First-principles data

Measurements on Ba(N3)2 (P21/m) find a = 5.448, b = 4.399, c = 9.613 Å (single crystal, single-crystal X-ray diffraction, on the paper's own axes).
Q: What does r2SCAN+D3 give for Ba(N3)2 (P21/m)?
A: The a is 5.436 Å, the lattice parameter b is 4.362 Å, the unit-cell edge length c is 9.599 Å and the lattice parameter β is 99.34 deg.

Q: What does BLYP give for Ba4Ru3O10 (#64) (remark: in its own antiferromagnetic order)?
A: The magnetic moment is 0.00 μB/atom.